Computed values

SnSi2GeO8 in C2, uniaxial ε_[010] = +3.6%, ε_⊥ = 0 by DFT-PBE → calculated bandgap energy 3.49 eV
ZrSbS2 in Pmm2 by DFT-PBE → E_f -0.75 eV atom⁻¹
barium hafnium titanium oxide (Ba3HfTi2O9) in Amm2, +1% [001] uniaxial strain by DFT-PBE → strain energy 0.555 meV/atom, uniaxial stress (+ tensile, − compressive) 1.563 GPa
CuO in P42/mmc, at 4 GPa by DFT-PBE → volume per atom 11.0 Å³/atom [observed: CuO (C2/c) at ambient pressure: volume = 10.11 Å³/atom (diffraction)]